DFT results

Calculations on Zr4Au2B [Fd-3m] with DFT-PBEsol yield a volume of 18.5 Å³/atom. With DFT-r2SCAN, we obtain for hexagonal MgNi3Ge2 [P6/mmm] a volume of 13.8 Å³/atom. Calculations on monoclinic BaRe2Os2Si4 [C2/m] with BEEF-vdW yield a volume of 17.9 Å³/atom. With DFT-HSE06, we obtain for GaAl4N5 [I-4m2] a volume of 10.6 Å³/atom. With DFT-r2SCAN, we obtain for orthorhombic CsInSb3As [Pnma] a volume of 36.4 Å³/atom. With DFT-r2SCAN, we obtain for tetragonal lanthanum orthovanadate (LaVO4) [I4_1/a] a volume of 13.5 Å³/atom. In the lab, LaVO4 (P21/c) shows a volume of 13.91 Å³/atom (diffraction). Calculations on trigonal Ba3SrHgMn2O9 [P321] with r2SCAN+U yield a volume of 14.8 Å³/atom. With DFT-r2SCAN, we obtain for monoclinic W23Si44Bi8As2 [C2/m] a volume of 16.0 Å³/atom. Calculations on Sn3Ge4Si [I-42m] with r2SCAN+rVV10 yield a volume of 26.3 Å³/atom. Calculations on tetragonal TiNbSi2Te2 [P4mm] with r2SCAN+rVV10 yield a volume of 20.6 Å³/atom. With r2SCAN+U, we obtain for tetragonal perovskite TiSnO3 a volume of 13.3 Å³/atom. Calculations on monoclinic Li3SrNiBi5 [C2/m] with r2SCAN+rVV10 yield a volume of 25.1 Å³/atom.